Simulation summary

Compound  Symmetry  System  experimental value  Functional  Remark  Result
gallium aluminum oxide GaAlO<sub>3</sub>  Cm  +2.25% equibiaxial strain in (001)  -  PBE+D2  doubtful: it includes the strain energy of another functional's geometry  strain-induced change in total energy 5.701 meV/atom
Rb₂PtCl₄  P4/mmm  +3% [110] uniaxial strain, lateral dimensions fixed  -  DFT-PBE  -  strain-induced change in total energy 2.142 meV/atom; stress along the uniaxial loading direction (positive for tension) 0.692 GPa
Al<sub>2</sub>Ga<sub>4</sub>P<sub>3</sub>As<sub>3</sub>  P1  uniaxial strain ∥ [010]: -2%  -  DFT-PBEsol  -  reciprocal of the direction-averaged inverse hole effective mass 0.196 mₑ; strain-induced change in total energy 3.272 meV/atom; stress along the uniaxial loading direction (positive for tension) -2.417 GPa
indium gallium aluminum phosphide In<sub>6</sub>GaAlP<sub>8</sub>  Pm  -  -  GFN1-xTB (tight binding)  without LO-TO splitting  highest-frequency Γ mode without LO–TO splitting 378 cm^-1
WMoS4  Pm  +1.5% biaxial strain in the (001) plane  -  DFT (LDA)  -  reciprocal of the direction-averaged inverse hole effective mass 0.607 mₑ
intermetallic AuPb<sub>4</sub>  Ccce  orthorhombic Aea2 starting geometry  -  EAM (force field)  -  cell volume per atom 29.8 A^3/atom
tungsten molybdenum silicide W<sub>3</sub>MoSi<sub>8</sub>  C2/m  at p = 8 GPa  -  DFT-PBEsol  -  cell volume per atom 13.0 A^3/atom
lanthanum manganese silicide LaMnSi<sub>2</sub>  Cmcm  +2.4% equibiaxial strain in (100)  LaMnSi2 (Cmcm): a = 4.191, b = 17.68, c = 4.073 Å (powder X-ray diffraction, on the paper's own axes)  DFT-PBE  -  cell length a 4.078 angstrom; unit-cell parameter b 18.15 angstrom; unit-cell parameter c 4.123 angstrom; mass per unit volume 5.441 g/cm³; mean nearest-neighbour distance 2.596 angstrom; smallest first-neighbour distance of manganese 2.405 angstrom
InBSeF<sub>4</sub>  F-43m  -  -  DFT-r2SCAN  -  minimum optical phonon frequency ω<sub>min</sub> at the Γ point (imaginary modes negative) -62.77 cm^-1
intermetallic AgPd<sub>2</sub>Sn  F-43m  using the AgCu<sub>2</sub>Sn cell parameters  -  DFT-PBEsol  -  mean nearest-neighbour distance 2.717 angstrom; mean distance d<sub>avg</sub> of the 8 nearest atoms from the Pd site 2.717 angstrom
niobium zirconium oxide NbZrO<sub>4</sub>  P-4m2  -  -  DFT-PBEsol  -  cell volume per atom 10.7 A^3/atom
YScGa2O6  R3  -  -  DFT (LDA)  -  calculated direct band gap 3.514 eV
indium aluminum antimonide InAl<sub>3</sub>Sb<sub>4</sub>  R3m  using the InGa<sub>3</sub>Sb<sub>4</sub> cell parameters  -  HSEsol  -  calculated direct band gap 1.572 eV
TaVN2  P4/mmm  at 10 GPa  -  DFT-PBE  -  D(E) averaged from about 0.2 eV below to about 0.2 eV above E<sub>F</sub> 0.727 states/eV per atom; average v<sub>F</sub> 4.905 10⁵ m/s
Ge<sub>3</sub>Si  R3m  -  -  DFT-r2SCAN  -  formation energy from the elements 0.01 eV/atom
TiPtS<sub>2</sub>Se<sub>2</sub>  C2/m  using the SnPtS<sub>2</sub>Se<sub>2</sub> cell parameters  -  vdW-DF-C09  -  D(E) averaged from about 0.2 eV below to about 0.2 eV above E<sub>F</sub> 0.329 states/eV per atom
zirconium tantalum carbide ZrTaC<sub>2</sub>  R-3m  -  -  DFT-PBEsol  -  cell volume per atom 11.8 A^3/atom
BiSbS<sub>3</sub>  -  2D slab, uniaxial strain of +0.75% in the sheet plane, transverse to the shortest primitive vector  -  HSE06@PBE  doubtful  ionization potential (IP) 6.35 eV
CuPt-ordered Ga2PAs  R3m  -2% uniaxial strain along [11-20]  -  DFT-PBE  -  cell volume per atom 22.0 A^3/atom
Re3Fe3Pt2  Amm2  -  -  DFT-PBE  -  D(E) averaged from about 0.2 eV below to about 0.2 eV above E<sub>F</sub> 0.818 states/eV per atom; spin polarisation near the Fermi level 39.86 %; largest local magnetic moment (spin contribution) 1.832 μ_B
lithium indium iron oxide Li<sub>2</sub>InFeO<sub>4</sub>  I-4m2  [100], [001] shear strain component = +1.2%  -  DFT (LDA)  -  D(E) averaged from about 0.2 eV below to about 0.2 eV above E<sub>F</sub> 0.561 states/eV per atom; spin polarisation near the Fermi level -74.78 %; largest local magnetic moment (spin contribution) 2.393 μ_B; strain-induced change in total energy 0.303 meV/atom; shearing stress (τ) 0.870 GPa
calcium chromium chloride CaCrCl<sub>5</sub>  C2/c  -  -  PET-OMat-S (machine-learned potential)  -  cell volume per atom 25.7 A^3/atom
potassium lithium indium fluoride K<sub>4</sub>LiInF<sub>8</sub>  C2/m  -  -  PET-MAD-S 1.6 (machine-learned potential)  -  VRH shear modulus G 19.70 GPa; aggregate Young's modulus Y (VRH) 49.44 GPa; ν<sub>H</sub> 0.255; polycrystalline longitudinal elastic wave velocity v<sub>l</sub> 4.366 km s⁻¹; S-wave velocity of the polycrystalline material 2.505 km s⁻¹; Debye temperature Θ<sub>D</sub> from the average sound velocity 327.1 K
Sr2TiSnO6  I4/m  -  -  DFT-PBEsol  -  calculated band gap E<sub>g</sub> 3.08 eV
magnesium cadmium zinc oxide MgCdZn<sub>2</sub>O<sub>4</sub>  Pm  -  -  DFT-PBE  -  effective mass of electrons 0.17 mₑ
sodium silver oxide NaAgO  I4/mmm  -  -  MACE-MPA-0 (machine-learned potential)  -  formation energy from the elements -0.91 eV/atom
In<sub>2</sub>Al<sub>2</sub>NSb<sub>3</sub>  R3m  -  -  DFT (LDA)  -  formation energy from the elements 0.05 eV/atom
CoGe  Pnma  -  -  DFT-r2SCAN  -  D(E) averaged from about 0.2 eV below to about 0.2 eV above E<sub>F</sub> 0.689 states/eV per atom
thallium gallium telluride TlGaTe<sub>2</sub>  R-3m  -  -  revPBE+D3  doubtful: it includes the strain energy of another functional's geometry  formation energy from the elements -0.26 eV/atom
intermetallic RuIr  P4/mmm  -  -  DFT-PBE  -  cell length a 2.707 angstrom; unit-cell parameter c 3.841 angstrom; mass per unit volume 17.30 g/cm³; mean nearest-neighbour distance 2.707 angstrom; shortest Ru nearest-neighbor distance 2.707 angstrom
titanium tin selenide TiSn<sub>3</sub>Se<sub>8</sub>  C2/m  +1% equibiaxial strain in (100)  -  PBE+D3(BJ)  doubtful  D(E) averaged from about 0.4 eV below to about 0.4 eV above E<sub>F</sub> 0.284 states/eV per atom
Ag4In  Ccce  -  -  DFT-PBE  -  cell length a 5.799 angstrom; unit-cell parameter b 14.72 angstrom; unit-cell parameter c 4.949 angstrom; mass per unit volume 8.587 g/cm³; mean nearest-neighbour distance 2.832 angstrom